When intermetallic MoAg (Cmmm, orthorhombic) is calculated with PBEsol+SOC, the density of electronic states g(E) within roughly 0.2 eV on either side of the Fermi level is 0.676 states/eV per atom.

We ran GGA-PBEsol on rock-salt yttrium antimonide (Fm-3m, cubic) and found that its density of electronic states g(E) within roughly 0.2 eV on either side of the Fermi level is 0.149 states/eV per atom and its average band velocity magnitude at E<sub>F</sub> is 7.388 10⁵ m/s.

When intermetallic Au<sub>3</sub>Ag<sub>3</sub>Sn<sub>2</sub> (Pmm2, orthorhombic) is calculated with DFT-LDA (remark: doubtful), the density of electronic states g(E) within roughly 0.2 eV on either side of the Fermi level is 0.301 states/eV per atom.

When Ge<sub>2</sub>PdNiSi<sub>4</sub> (Pm, monoclinic) (cell parameters taken from Pt<sub>2</sub>PdNiSi<sub>4</sub>) is calculated with GGA-PBE, the density of electronic states g(E) within roughly 0.2 eV on either side of the Fermi level is 0.436 states/eV per atom.

We ran WC on Zr3TiN4 (Pm-3m) and found that its density of electronic states g(E) within roughly 0.2 eV on either side of the Fermi level is 0.387 states/eV per atom.

We ran PW91 on B2 MgAg (Pm-3m, cubic) and found that its density of electronic states g(E) within roughly 0.2 eV on either side of the Fermi level is 0.289 states/eV per atom, its average band velocity magnitude at E<sub>F</sub> is 13.03 10⁵ m/s, its Voigt–Reuss–Hill shear modulus is 30.80 GPa, its Young's modulus E in the Hill approximation is 80.10 GPa, its C<sub>11</sub> is 85.52 GPa and its Drude plasma energy ħω_p averaged over directions is 8.505 eV. Measurements on MgAg (Pm-3m) find a C11 of 83.8 GPa (single crystal, 300 K, ultrasonic pulse-echo).

We ran r²SCAN on Pt<sub>2</sub>GeSi (Pmc2<sub>1</sub>, orthorhombic) (uniaxial strain ε = +2.4% along [001]) and found that its density of electronic states g(E) within roughly 0.2 eV on either side of the Fermi level is 0.222 states/eV per atom.

We ran PW91 on CdSnS2 (Pmm2) (on the lattice of PbSnS2) and found that its density of electronic states g(E) within roughly 0.2 eV on either side of the Fermi level is 0.135 states/eV per atom.

When WHfO<sub>4</sub> (tungsten hafnium oxide) (I-4m2, tetragonal) (under an applied pressure of 5 GPa) is calculated with rSCAN, the density of electronic states g(E) within roughly 0.2 eV on either side of the Fermi level is 0.345 states/eV per atom.

When a 2D sheet of TaWTe<sub>4</sub> (tantalum tungsten telluride) is calculated with GGA-PBE, the density of electronic states g(E) within roughly 0.2 eV on either side of the Fermi level is 0.662 states/eV per atom.

We ran r²SCAN on Hf<sub>2</sub>CSi (Pmm2, orthorhombic) and found that its density of electronic states g(E) within roughly 0.2 eV on either side of the Fermi level is 0.342 states/eV per atom and its average band velocity magnitude at E<sub>F</sub> is 3.196 10⁵ m/s.

When TiC (Fm-3m) (on the lattice of HfC) is calculated with revPBE, the density of electronic states g(E) within roughly 0.2 eV on either side of the Fermi level is 0.171 states/eV per atom and the average band velocity magnitude at E<sub>F</sub> is 5.439 10⁵ m/s.

When HfTaSi<sub>4</sub> (hafnium tantalum silicide) (F222, orthorhombic) is calculated with GGA-PBEsol, the density of electronic states g(E) within roughly 0.2 eV on either side of the Fermi level is 0.218 states/eV per atom.

We ran revPBE on MnP-type molybdenum monoarsenide and found that its density of electronic states g(E) within roughly 0.2 eV on either side of the Fermi level is 0.620 states/eV per atom.

When AuSbTe2 (R3m) is calculated with GGA-PBE, the density of electronic states g(E) within roughly 0.2 eV on either side of the Fermi level is 0.568 states/eV per atom and the average band velocity magnitude at E<sub>F</sub> is 8.679 10⁵ m/s.

We ran GGA-PBEsol on IrPtNi<sub>2</sub>Si<sub>4</sub> (iridium platinum nickel silicide) (Pm, monoclinic) and found that its density of electronic states g(E) within roughly 0.2 eV on either side of the Fermi level is 0.268 states/eV per atom.

When Cd<sub>2</sub>SO (P4/mmm, tetragonal) is calculated with vdW-DF-C09, the density of electronic states g(E) within roughly 0.2 eV on either side of the Fermi level is 0.013 states/eV per atom.

We ran revTPSS on intermetallic Ag<sub>5</sub>CuSn<sub>2</sub> (Pmm2, orthorhombic) and found that its density of electronic states g(E) within roughly 0.2 eV on either side of the Fermi level is 0.264 states/eV per atom.

We ran GGA-PBE on intermetallic NbCo<sub>2</sub>Ni (P4/mmm, tetragonal) (cell parameters taken from NbCo<sub>2</sub>Al) and found that its density of electronic states g(E) within roughly 0.2 eV on either side of the Fermi level is 1.567 states/eV per atom, its average band velocity magnitude at E<sub>F</sub> is 2.088 10⁵ m/s, its near-E<sub>F</sub> spin polarization is -59.14 % and its largest local magnetic moment (spin contribution) is 1.369 μB.

We ran GGA-PBEsol on a 2D sheet of VAsBr (+2% in-plane biaxial strain) and found that its density of electronic states g(E) within roughly 0.2 eV on either side of the Fermi level is 0.851 states/eV per atom, its near-E<sub>F</sub> spin polarization is -34.91 %, its largest local magnetic moment (spin contribution) is 0.420 μB, its E<sub>strain</sub> is 6.943 meV/atom and its mean normal membrane stress (tension positive) is 1.758 N/m.

When TiCrN<sub>2</sub> (titanium chromium nitride) (P4/mmm, tetragonal) (cell parameters taken from TiMoN<sub>2</sub>) is calculated with GGA-PBE, the density of electronic states g(E) within roughly 0.2 eV on either side of the Fermi level is 0.370 states/eV per atom, the average band velocity magnitude at E<sub>F</sub> is 5.195 10⁵ m/s, the near-E<sub>F</sub> spin polarization is -11.83 % and the largest local magnetic moment (spin contribution) is 2.447 μB.

We ran r²SCAN on MgCu2-type CaAl<sub>2</sub> and found that its density of electronic states g(E) within roughly 0.2 eV on either side of the Fermi level is 0.407 states/eV per atom.

We ran GGA-PBE on CdTaO<sub>3</sub> (cadmium tantalum oxide) (Pm-3m, cubic) (cell parameters taken from HgTaO<sub>3</sub>) and found that its density of electronic states g(E) within roughly 0.2 eV on either side of the Fermi level is 0.399 states/eV per atom.

When FeO (P42/mmc) (on the lattice of CuO) is calculated with GGA-PBE, the density of electronic states g(E) within roughly 0.2 eV on either side of the Fermi level is 1.283 states/eV per atom, the average band velocity magnitude at E<sub>F</sub> is 1.655 10⁵ m/s, the near-E<sub>F</sub> spin polarization is -51.96 % and the largest local magnetic moment (spin contribution) is 2.499 μB. Experiment gives FeO (Fm-3m) an ordered moment of 4.03 μB (for Fe, for the composition Fe₀.₉₉O, at 8 K, by neutron diffraction, on a powder).

We ran WC on HfZr<sub>2</sub>TiSi<sub>4</sub> (hafnium zirconium titanium silicide) (Pmm2, orthorhombic) (under an applied pressure of 9 GPa) and found that its density of electronic states g(E) within roughly 0.2 eV on either side of the Fermi level is 0.470 states/eV per atom.

We ran GGA-PBE on Mn<sub>3</sub>FeGe<sub>4</sub> (manganese iron germanide) (R3, rhombohedral) (under an applied pressure of 6 GPa) and found that its density of electronic states g(E) within roughly 0.2 eV on either side of the Fermi level is 0.541 states/eV per atom, its near-E<sub>F</sub> spin polarization is -47.23 % and its largest local magnetic moment (spin contribution) is 1.988 μB.

When InBi (indium bismuthide) (Immm, orthorhombic) (uniaxial strain ε = -0.5% along [100]) is calculated with GGA-PBEsol, the density of electronic states g(E) within roughly 0.2 eV on either side of the Fermi level is 0.445 states/eV per atom, the average band velocity magnitude at E<sub>F</sub> is 11.59 10⁵ m/s and the applied uniaxial stress (σ > 0 for tension) is -0.501 GPa.

We ran DFT-LDA on bcc tantalum and found that its density of electronic states g(E) within roughly 0.2 eV on either side of the Fermi level is 1.374 states/eV per atom and its average band velocity magnitude at E<sub>F</sub> is 5.872 10⁵ m/s.

We ran rSCAN on RhCo (R-3m) and found that its density of electronic states g(E) within roughly 0.2 eV on either side of the Fermi level is 1.068 states/eV per atom, its average band velocity magnitude at E<sub>F</sub> is 4.096 10⁵ m/s, its near-E<sub>F</sub> spin polarization is -62.69 % and its largest local magnetic moment (spin contribution) is 2.176 μB.

When VTiCN (P4/mmm) (+2% uniaxial strain along [001], other dimensions held) is calculated with GGA-PBEsol, the density of electronic states g(E) within roughly 0.2 eV on either side of the Fermi level is 0.550 states/eV per atom, the average band velocity magnitude at E<sub>F</sub> is 4.792 10⁵ m/s and the applied uniaxial stress (σ > 0 for tension) is 12.06 GPa.

When SrSi2 (R-3m) (on the lattice of CaSi2) is calculated with GGA-PBE, the density of electronic states g(E) within roughly 0.2 eV on either side of the Fermi level is 0.223 states/eV per atom and the average band velocity magnitude at E<sub>F</sub> is 4.491 10⁵ m/s.

When SnSi<sub>2</sub>Ge<sub>3</sub> (P3m1, trigonal) (uniaxial strain ε = -1% along [1-100]) is calculated with revPBE, the density of electronic states g(E) within roughly 0.2 eV on either side of the Fermi level is 0.012 states/eV per atom.